First-principles data

With r²SCAN, we obtain for Cu2PtRuO5 (P2/m) a volume per atom of 11 Å^3/atom.
Calculations on Ca1 In2 Mg1 O5 (Pbam) with r²SCAN yield a volume per atom of 12 Å^3/atom.
With r²SCAN, we obtain for Cu1 La3 O5 (C2/m) a volume per atom of 18 Å^3/atom.
With r²SCAN, we obtain for Ag3 Ga1 O5 Si1 (C2221) a volume per atom of 14 Å^3/atom.
Calculations on Co1 F1 O2 Sr1 (P21) with r2SCAN+U yield a volume per atom of 13 Å^3/atom.
Calculations on Na2 Se4 Sn1 Sr1 (I-42m) with r2SCAN+rVV10 yield a volume per atom of 28 Å^3/atom.
With r²SCAN, we obtain for P2O3F4 (pyrophosphoryl fluoride) (C2/c) a volume per atom of 15 Å^3/atom.
With r2SCAN+rVV10, we obtain for Ag2 Cu1 O4 P1 (P4/nmm) a volume per atom of 14 Å^3/atom.
Calculations on Y6O8(O2) (C2/m) with r²SCAN yield a volume per atom of 13 Å^3/atom.
With r²SCAN, we obtain for BiNbO4 (bismuth niobate) (P3121) a volume per atom of 21 Å^3/atom. Measurements on BiNbO4 (P-1) find a volume of 13.55 Å³/atom (diffraction).
Calculations on Ba1 Ga2 Ge1 Te5 (P-1) with r²SCAN yield a volume per atom of 36 Å^3/atom.
Calculations on Al2 O4 Sn1 (P21/c) (spin polarisation off) with r2SCAN+rVV10 yield a volume per atom of 11 Å^3/atom.
Calculations on TiCoZnSb2 (Cm) with r2SCAN+rVV10 yield a volume per atom of 20 Å^3/atom.
Calculations on In1 Sb1 Si1 Sn1 (P1) with r2SCAN+rVV10 yield a volume per atom of 31 Å^3/atom.
With r²SCAN, we obtain for Au1 Cd1 Cu1 O1 (P4mm) a volume per atom of 14 Å^3/atom.
With r2SCAN+rVV10, we obtain for As2 In4 Se3 (Cc) a volume per atom of 29 Å^3/atom.
Calculations on Nb1 Ni1 O5 Y1 (P1) with r2SCAN+U yield a volume per atom of 12 Å^3/atom.
Calculations on GeBO3 (Cm) with r²SCAN yield a volume per atom of 16 Å^3/atom.
Calculations on Ba3 In1 P4 W1 (P21/c) with r²SCAN yield a volume per atom of 30 Å^3/atom.
Calculations on Au1 Ge1 Nb1 O5 (P21/c) with r²SCAN yield a volume per atom of 12 Å^3/atom.
Calculations on Fe1 H4 Mo2 N1 O8 (Pnma) with r2SCAN+U yield a volume per atom of 11 Å^3/atom. Experiment gives it a volume of 11.49 Å³/atom (293 K, diffraction).
Calculations on Ti2VCoZnSi (Cmcm) with r²SCAN yield a volume per atom of 14 Å^3/atom.
With r²SCAN, we obtain for Ca7 La2 O9 Sm2 (I4/mmm) a volume per atom of 16 Å^3/atom.
With r²SCAN, we obtain for Zn3In2N4 (P3m1) a volume per atom of 14 Å^3/atom.